Calculated properties

AlAu<sub>2</sub>Ce [Fm-3m, No. 225] was studied in r2SCAN meta-GGA, where its net spin moment equals 0.24 Bohr magnetons per atom.
Within SOGGA, CoNbO<sub>3</sub> [R-3, No. 148] is found to have a net spin moment of 0.00 Bohr magnetons per atom.
Measurements on FeCo2Ga (Fm-3m) find a saturation moment per atom of 1.26 μB. Within r²SCAN+SOC, FeCo2Ga [Fm-3m] is found to have a net spin moment of 1.29 Bohr magnetons per atom.
BeCu<sub>2</sub>F<sub>8</sub>Mg [P-1, No. 2] was studied in r²SCAN+SOC, where its net spin moment equals 0.17 Bohr magnetons per atom.
CuGe<sub>3</sub>NiO<sub>8</sub> [Cm, No. 8] (-2.25% biaxial strain parallel to (100), zero out-of-plane strain) was studied in GGA-PBEsol (remark: doubtful: two programs disagree under PBEsol), where its net spin moment equals 0.23 Bohr magnetons per atom.
antiperovskite Co<sub>3</sub>InN (lattice parameters set to Co<sub>3</sub>PdN values) was studied in r2SCAN meta-GGA, where its net spin moment equals 0.65 Bohr magnetons per atom.
Ca<sub>2</sub>CuMoN<sub>2</sub> [Pmmm, No. 47] was studied in HSE06 hybrid DFT, where its net spin moment equals 0.49 Bohr magnetons per atom.
Lu3Ni2O6 [I4/mmm] (on the lattice of La3Ni2O6) was studied in GGA-PBEsol (remark: doubtful), where its net spin moment equals 0.03 Bohr magnetons per atom.
Within r2SCAN meta-GGA, LaCoCd5 [P4/mmm] (on the lattice of LaCoIn5) is found to have a net spin moment of 0.24 Bohr magnetons per atom.
Within GGA-PBEsol, CoCu<sub>10</sub>Pt [C2/m, No. 12] (at 3 gigapascals) is found to have a net spin moment of 0.10 Bohr magnetons per atom.
Within HISS, FeCoNi2 [P4/mmm] (-1% biaxial strain in the (001) plane) (remark: doubtful: it relaxed to a cell whose proportions differ from the given one's by over 8%) is found to have a net spin moment of 1.62 Bohr magnetons per atom.
Within HSE06 hybrid DFT, AlPd<sub>2</sub>V [Fm-3m, No. 225] (remark: not the ground state) is found to have a net spin moment of 0.62 Bohr magnetons per atom.
BaNi<sub>2</sub>O<sub>7</sub>Sn<sub>2</sub> [I4/mmm, No. 139] was studied in optPBE-vdW (remark: not the ground state), where its net spin moment equals 0.33 Bohr magnetons per atom.
Within GGA-PBEsol, VS2 [R3m] is found to have a net spin moment of 0.19 Bohr magnetons per atom.
Te<sub>3</sub>Ti<sub>2</sub> [R-3m, No. 166] was studied in r²SCAN+rVV10, where its net spin moment equals 0.40 Bohr magnetons per atom.
FeLuO<sub>6</sub>Sr<sub>2</sub> [Fm-3m, No. 225] was studied in vdW-DF2 (remark: not the ground state), where its net spin moment equals 0.30 Bohr magnetons per atom.